formula; space group; system; functional; remark; result; observed
Hg3STe2; I-4m2; -; MACE-MPA-0 (machine-learned potential); -; "shear modulus (Hill average) 14.64 GPa; Young's modulus (Hill average) 38.97 GPa; elastic constant C11 64.50 GPa; elastic constant C12 19.46 GPa; elastic constant C13 32.47 GPa; elastic constant C33 47.89 GPa"; -
PbHgSe2; -; free-standing 2D crystal; GLLB-SC; -; calculated band gap 0.9 eV; -
6H-silicon carbide; P6_3mc; -; GLLB-SC; -; hole mass (harmonic mean over directions) 0.615 m_e; hole mass = 1 m_e (6H)
Rb2Ni3S4; Fmmm; -; LAK; -; calculated smallest direct gap 1.435 eV; -
MnZrO3; R-3; [1-100] axis strained uniaxially by +1.6%; rigid-ion Morse (force field); -; volume 13 Å³ per atom; -
4H-germanium; -; +2.25% isotropic strain within the (10-10) plane; optB88-vdW; -; volume 25 Å³ per atom; unstrained Ge (Fd-3m): volume = 22.63 Å³/atom (298 K, diffraction)
Ba2ZrPbO6; Fm-3m; -; PBE; -; static permittivity 46; -
L10 CoPt; -; -; PET-OMat-S (machine-learned potential); without LO-TO splitting; top optical phonon 206 cm⁻¹; -
Ti3VGe4Si4; Imm2; -; revTPSS; -; volume 14 Å³ per atom; -
Co4GeTi; P-6m2; -; PBE; -; net moment 0.2 μB per atom; -
W2MoO6; P3m1; -; rVV10; -; volume 12 Å³ per atom; -
FePO4 (iron phosphate); Cmcm; -1% isotropic strain within the (001) plane; PET-OMat-S (machine-learned potential); -; volume 11 Å³ per atom; unstrained FePO4 (P3121): volume = 13.66 Å³/atom (293 K, diffraction)
ZnCr2O4 (zinc chromite); I4_1/amd; +1.5% isotropic strain within the (001) plane; PBEsol; -; mean electron mass 0.84 electron masses; -
AlNbCSi; R3m; -; optB88-vdW; -; calculated band gap 0.0 eV; -
Nb4V2BC4; C2/m; -; PBE; -; volume 12 Å³ per atom; -
ordered InSe0.625S0.375; P3m1; -; MACE-MPA-0+D3(BJ) (machine-learned potential); without LO-TO splitting; top optical phonon 272 cm⁻¹; -
WC-type MoN; P-6m2; -; LDA; without LO-TO splitting; top optical phonon 528 cm⁻¹; -
MgSiO3 (magnesium metasilicate); C2/m; [010] axis strained uniaxially by +2.25%; PBEsol; -; volume 10 Å³ per atom; unstrained MgSiO3 (Pbca): volume = 10.41 Å³/atom (diffraction)
Ga3PAs2; Cm; -; PBE; -; energy of formation -0.4 eV per atom; -
hexagonal diplatinum silicide; -; +3.6% axial strain along [0001] at fixed cross-section; LDA (VWN); -; density of states within about 0.2 eV of the Fermi level 0.223 states/eV per atom; -
MgTe (magnesium telluride); P6_3mc; -; r2SCAN+D3(BJ); -; calculated smallest direct gap 3.196 eV; MgTe (F-43m): band gap = 3.5 eV (quoted in the Experimental column of Table 1)
orthorhombic dicalcium silicide; -; [100], [010] shear strain component = +1.8%; r2SCAN; -; "energy relative to the unstrained cell 0.990 meV/atom; shear stress 0.639 GPa"; -
AuSb3; P4/mmm; in the AuBi3 lattice; rSCAN; doubtful; "density of states within about 0.2 eV of the Fermi level 0.488 states/eV per atom; mean Fermi velocity 10.19 10⁵ m/s"; -
Na2PbCuBr6; Fm-3m; -; PBEsol; -; calculated band gap 0.0 eV; -
tetragonal NaNbO3; P4/mbm; +1% biaxial strain in the (110) plane; CHGNet 0.3.0 (machine-learned potential); -; "energy relative to the unstrained cell 2.840 meV/atom; mean in-plane stress, positive in tension 3.637 GPa"; -
Hf2Zr2TiO10; R-3m; -; SevenNet-l3i5 (machine-learned potential); -; volume 11 Å³ per atom; -
hexagonal GST-147; P-3m1; ε_biax = +2% in the (0001) plane, all other strains zero; LDA; doubtful: the gap is so narrow that the bands may be crossed or inverted; calculated band gap 0.1 eV; GeSb4Te7 (amorphous): optical gap = 0.5 eV (film, optical transmission)
Sn3CdS4; C2/m; -; rev-vdW-DF2; -; "density 5.175 g/cm³; mean distance to the nearest neighbour 2.608 Å; lattice constant a 5.709 Å; lattice constant b 5.653 Å; lattice constant c 23.89 Å; β of the conventional cell 96.59 °"; -
InBAsSb; R3m; -; PBE; -; energy of formation 0.2 eV per atom; -
ordered Si2.5Ge0.5N4; Pm; -; LDA; -; calculated smallest direct gap 4.183 eV; -
CdZnO2; R3m; -; LDA; -; lowest optical phonon at the zone centre (negative if imaginary) 28.54 cm⁻¹; -
Hf2ZrTiO8; Cmm2; [100] axis strained uniaxially by -3%; PBE; -; calculated smallest direct gap 2.537 eV; -